How well do first-principles methods describe beta-VO(PO4) (Pnma)?

Volume: calculated: r2SCAN+rVV10 11.55 Å³/atom; r2SCAN+U 11.9 Å³/atom; HSE06 12.57 Å³/atom; r2SCAN 11.9 Å³/atom | expt.: 11.87 Å³/atom (diffraction)